Q: What does r²SCAN give for Zn3Ca5(101) (#140) (half a layer of Ca termination above Ca and Zn)?
A: The work function is 2.73 eV.

Task: estimate the r²SCAN result for A15 GaNb3(110) (half a layer of Nb termination above Ga).
Answer: work function 3.98 eV

Q: What does r²SCAN give for Zr4ON(101) (#109) (O termination above Zr)?
A: The work function is 3.38 eV.

Q: What does r2SCAN+rVV10 give for AlLa3O(110) (#221) (LaAlO termination above 2 La)?
A: The work function is 2.64 eV.

Task: estimate the r²SCAN result for Pt3MnCa2Ge4(112) (#115) (PtGe termination above Ca2MnPtGe2).
Answer: work function 4.12 eV

Task: estimate the r²SCAN result for the (001) surface of DyPd2Si2 (I4/mmm) (ending in half a plane of Si over 2 Pd).
Answer: work function 4.74 eV

Q: What does r²SCAN give for Pd2CaP2(112) (#139) (P termination above CaPd2)?
A: The work function is 4.01 eV.

Q: What does r²SCAN give for Ir2Zr(110) (#227) (ZrIr termination above Ir)?
A: The work function is 3.63 eV.

Q: What does r²SCAN give for the (001) surface of Co2Pt (C2/m) (ending in Pt over Co)?
A: The work function is 4.64 eV.

Q: What does r²SCAN give for double perovskite ReCaSr2O6(001) (O termination above 2 Sr)?
A: The work function is 2.24 eV.

Q: What does r²SCAN give for IrNi2Cr(101) (#119) (Cr termination above Ir)?
A: The work function is 4.10 eV.

Task: estimate the r²SCAN result for the (110) surface of Pr9Ga4 (I4/m) (ending in half a plane of Ga over Pr and Pr).
Answer: work function 2.93 eV

Q: What does r²SCAN give for AgRu2P4O14(01-1) (#2) (O termination above Ag, P and O)?
A: The work function is 6.00 eV.

Q: What does r²SCAN give for Al4Zn2Ca3(100) (#12) (Ca termination above Zn)?
A: The work function is 2.34 eV.

Q: What does r²SCAN give for Co4LaB4(100) (#86) (Co termination above Co and B)?
A: The work function is 5.38 eV.

Task: estimate the r²SCAN result for the (10-11) surface of SnTaS2 (P63/mmc) (ending in half a plane of S over S and Ta).
Answer: work function 4.46 eV

Q: What does r²SCAN give for Pt4Fe(110) (#87) (Fe termination above Pt)?
A: The work function is 4.46 eV.

Q: What does r²SCAN give for Ru7Mo(10-11) (#187) (2 Ru termination above MoRu)?
A: The work function is 4.51 eV.

Q: What does r²SCAN give for the (001) surface of BiMnO3 (C2/c) (ending in half a plane of O over BiO)?
A: The work function is 4.15 eV.

Task: estimate the r²SCAN result for Ga2CoHf6(0001) (#189) (Hf3Ga2 termination above Hf3Co).
Answer: work function 3.38 eV

Task: estimate the r²SCAN result for La5Si3(001) (#140) (2 La termination above LaSi2).
Answer: work function 2.94 eV

Task: estimate the r²SCAN result for the (112) surface of Sr5Si3 (I4/mcm) (ending in half a plane of Sr over Sr).
Answer: work function 2.10 eV

Q: What does r²SCAN give for ZnNi4Ca2P3(001) (#115) (Ca termination above P)?
A: The work function is 2.65 eV.

Q: What does r²SCAN give for the (211) surface of Mo (Im-3m) (ending in Mo over Mo)?
A: The work function is 4.09 eV.
In the lab, it shows a work function of 4.36 eV ((211) face).